Computed values

WC gives TiMoCu2 (P-6m2) a near-Fermi-level density of states (DOS, window half-width ≈ 0.2 eV) of 0.939 states/eV per atom. DFT (PBE) predicts that NbMoN2 (P63/mmc) has a near-Fermi-level density of states (DOS, window half-width ≈ 0.2 eV) of 0.291 states/eV per atom. DFT-LDA predicts that rock-salt lanthanum phosphide (Fm-3m, No. 225) (at 4 GPa) has a near-Fermi-level density of states (DOS, window half-width ≈ 0.2 eV) of 0.148 states/eV per atom. r2SCAN meta-GGA gives fluorite-type platinum dialuminide (Fm-3m, No. 225) (+2.4% biaxial strain in the (110) plane) a near-Fermi-level density of states (DOS, window half-width ≈ 0.2 eV) of 0.381 states/eV per atom, a mean carrier speed at the Fermi energy of 10.13 10⁵ m/s, a free-carrier plasma energy averaged over all directions of 8.049 eV, a directionally averaged resistivity–mean free path product of 8.300 10⁻¹⁶ Ω m², a strain energy of 9.623 meV per atom and a mean biaxial stress (tension positive) of 3.275 GPa. r2SCAN meta-GGA predicts that NbSiAs (P4/nmm, No. 129) (+1% biaxial strain in the (001) plane) has a near-Fermi-level density of states (DOS, window half-width ≈ 0.2 eV) of 0.217 states/eV per atom, a free-carrier plasma energy averaged over all directions of 2.075 eV, an ab-plane unscreened plasma frequency of 2.092 eV, a c-axis unscreened plasma energy of 2.039 eV, a directionally averaged resistivity–mean free path product of 53.03 10⁻¹⁶ Ω m² and an in-plane ρλ product of 50.29 10⁻¹⁶ Ω m². r2SCAN meta-GGA gives fcc titanium (at 8 GPa) a near-Fermi-level density of states (DOS, window half-width ≈ 0.2 eV) of 1.457 states/eV per atom, a mean carrier speed at the Fermi energy of 3.816 10⁵ m/s, a free-carrier plasma energy averaged over all directions of 6.120 eV and a directionally averaged resistivity–mean free path product of 5.458 10⁻¹⁶ Ω m². Experiment gives Ti (P63/mmc) at ambient pressure a plasma energy of 2.52 eV (Drude fit by eye to infrared optical constants). r2SCAN meta-GGA predicts that LaIn3 (Pm-3m, No. 221) has a near-Fermi-level density of states (DOS, window half-width ≈ 0.2 eV) of 0.500 states/eV per atom. rSCAN gives AgPt (P-3m1, No. 164) (remark: doubtful) a near-Fermi-level density of states (DOS, window half-width ≈ 0.2 eV) of 0.561 states/eV per atom and a mean carrier speed at the Fermi energy of 6.418 10⁵ m/s. DFT (PBEsol) gives LaCu2Si2 (I4/mmm, No. 139) a near-Fermi-level density of states (DOS, window half-width ≈ 0.2 eV) of 0.287 states/eV per atom. WC gives hexagonal close-packed zinc a near-Fermi-level density of states (DOS, window half-width ≈ 0.2 eV) of 0.181 states/eV per atom, a mean carrier speed at the Fermi energy of 14.61 10⁵ m/s, a free-carrier plasma energy averaged over all directions of 9.231 eV, an ab-plane unscreened plasma frequency of 8.558 eV, a c-axis unscreened plasma energy of 10.45 eV and a directionally averaged resistivity–mean free path product of 9.190 10⁻¹⁶ Ω m². Experimentally, it has a plasma energy of 10.01 eV and a plasma energy of 10 eV. DFT (PBEsol) gives NaTiSe2 (R-3m) a near-Fermi-level density of states (DOS, window half-width ≈ 0.2 eV) of 0.575 states/eV per atom, a mean carrier speed at the Fermi energy of 2.856 10⁵ m/s, a spin polarisation in the vicinity of the Fermi level of 22.72 % and a largest on-site spin moment of 0.395 μB. DFT (PBEsol) gives rock-salt scandium arsenide (at 15 GPa) a near-Fermi-level density of states (DOS, window half-width ≈ 0.2 eV) of 0.137 states/eV per atom, a GH of 72.53 GPa, a Hill Young's modulus EH of 187.1 GPa, a C11 of 354.3 GPa, a C12 of 45.68 GPa and a C44 of 41.38 GPa.